DFT results

r2SCAN+U+rVV10 gives rhombohedral CsMnCl4 [R-3] an average volume per atom of 28.8 Å^3/atom. r²SCAN predicts that Ra2SrSi2O7 [P-421m] has an average volume per atom of 18.0 Å^3/atom. r2SCAN+U predicts that rhombohedral Pr4CoIr3O14 [R-3m] (spin-restricted) has an average volume per atom of 12.7 Å^3/atom. r²SCAN gives Ac2MnMoO6 [P21/c] an average volume per atom of 13.7 Å^3/atom. GGA-PBE gives hexagonal YMnGa [P-62m] an average volume per atom of 20.1 Å^3/atom. r²SCAN predicts that rhombohedral Gd2Re2Ni15 [R-3m] has an average volume per atom of 12.7 Å^3/atom. r²SCAN predicts that tetragonal LiSmO2 [P4/mmm] has an average volume per atom of 11.7 Å^3/atom. GGA-PBE predicts that BeAl2C2 [P63mc] has an average volume per atom of 10.2 Å^3/atom. r²SCAN predicts that monoclinic Li3In3Sn2Si [Cc] has an average volume per atom of 23.5 Å^3/atom. r2SCAN+U predicts that monoclinic MgCo4F10 [C2] has an average volume per atom of 11.4 Å^3/atom. GGA-PBE predicts that cubic MnSc2O4 [Fd-3m] has an average volume per atom of 12.5 Å^3/atom. r2SCAN+U gives tetragonal strontium nickel molybdate an average volume per atom of 12.2 Å^3/atom. In experiments on it, the volume is 12.16 Å³/atom (diffraction).